formula & symmetry & system & method & remark & result & experimental value \\
\hline
ordered Ta$_{0.5}$Nb$_{0.5}$C & #187 & - & PET-OMAD-S (machine-learned potential) & - & bulk modulus B 300 GPa & - \\
HfSiO$_{4}$ & #216 & -2.25% biaxial strain in the (001) plane & DFT-PBE & - & average volume per atom 23.1 A^3/atom & unstrained HfSiO4 (I41/amd): volume = 10.73 Å³/atom (diffraction) \\
ordered GaAs$_{0.4}$Sb$_{0.6}$ & #160 & -3% uniaxial strain along [0001] & r2SCAN+D3(BJ) & - & total energy per atom referenced to zero strain 8.750 meV/atom; applied uniaxial stress (σ > 0 for tension) -3.506 GPa & - \\
ordered In$_{0.75}$Ga$_{0.25}$P & #25 & - & HSE06@PBE & - & theoretical lowest direct bandgap 1.564 eV & In0.75Ga0.25P (P63mc): band gap = 1.6 eV (nanostructure, 10 K, photoluminescence assigned to band-to-band emission) \\
ordered Ta$_{0.5}$Nb$_{0.5}$N & #44 & - & MACE-MPA-0+D3(BJ) (machine-learned potential) & - & bulk modulus B 385 GPa & - \\
ordered SrHf$_{0.5}$Ti$_{0.5}$O$_{3}$ & #38 & -4.5% uniaxial strain along [010], other dimensions held & MACE-MPA-0 (machine-learned potential) & - & total energy per atom referenced to zero strain 24.25 meV/atom; applied uniaxial stress (σ > 0 for tension) -13.61 GPa & - \\
CsKMgSe$_{2}$ & #115 & - & DFT-PBEsol & - & C$_{33}$ 45.34 GPa; C$_{44}$ 6.99 GPa; ν$_{VRH}$ 0.345; polycrystalline P-wave velocity 3.247 km/s; aggregate shear-wave velocity V$_{S}$ 1.580 km/s; elastic Debye temperature θ$_{D}$ 163.9 K & - \\
ordered Mg$_{0.75}$Hg$_{0.25}$F$_{2}$ & #12 & - & SevenNet-l3i5 (machine-learned potential) & without LO-TO splitting & ω$_{max}$(Γ) 468 cm⁻¹ & - \\
ordered Hf$_{0.25}$Ti$_{0.75}$N & #166 & - & SCAN & - & density of states within about 0.2 eV of the Fermi energy 0.372 states/eV per atom & - \\
ZnSnO$_{2}$ & #99 & - & DFT-r2SCAN & doubtful & harmonic mean of the directional hole effective masses 1.105 m0 & - \\
Ge$_{2}$As$_{2}$Te$_{5}$ & #164 & +1% uniaxial strain along [11-20] & PBE0@PBE & doubtful: the k-points may have missed a band edge, or a crossing of bands & theoretical bandgap 1.02 eV & - \\
HfMo$_{2}$N$_{3}$ & #187 & +2.4% biaxial strain in the (0001) plane & DFT-r2SCAN & - & theoretical bandgap 0.00 eV & - \\